DFT results

## beta-cobalt sulphate
DFT-r2SCAN results
remark: not the ground state
lattice parameter a: 8.604 Å
cell parameter along the b axis: 6.673 Å
lattice constant c: 4.742 Å
measured: a = 8.624, b = 6.715, c = 4.744 Å (diffraction, on the paper's own axes)

## Nb2S9 [P-1], Te_S (site 5 of 9), with 2.78% tellurium
r2SCAN+D3(BJ) results
lattice parameter a: 7.841 Å
cell parameter along the b axis: 7.989 Å
lattice constant c: 8.110 Å
mean distance between the dopant and the closest atom: 2.609 Å
change in average atomic volume: 2.164 %

## TiWMo2Co12 [P-6m2]
DFT-r2SCAN results
lattice parameter a: 5.047 Å
lattice constant c: 8.094 Å

## tetragonal copper(II) chromite [I41/amd], Ga_Cu, sublattice concentration 1/4
DFT-r2SCAN results
lattice parameter a: 5.845 Å
lattice constant c: 8.408 Å
mean distance between the dopant and its 4 nearest neighbours: 1.879 Å
change in average atomic volume: 0.608 %